First-principles data

formula; space group; case; expt.; method; result
Al2GaSc2N5; No. 119; -; -; mBJ; mean electron mass 1.06 electron masses
C5H8F4N2O; No. 15; ε_biax = +1.5% in the (001) plane; unstrained C5H8F4N2O (C2/c): volume = 9.04 Å³/atom (93 K, diffraction); rVV10; volume 8.8 Å³ per atom
Ac2ZnO4; No. 139; -; -; r²SCAN; volume 14.9 Å³ per atom
C8H6N2S6; P21/c; at 1.5 GPa; -; r2SCAN+D3(BJ)-ATM; mean electron mass 0.53 electron masses
AlGa2PSe3; No. 8; -; -; HSE; calculated smallest direct gap 1.564 eV
BiSbSe3; No. 11; -; -; MS1; calculated band gap 0.58 eV
NiSeTe; P213; -; -; PET-OMat-S (machine-learned potential); volume 19.6 Å³ per atom
Cs2H2SSe; No. 2; -; -; HSE; "calculated smallest direct gap 3.906 eV; median energy of the optical transitions 8.878 eV"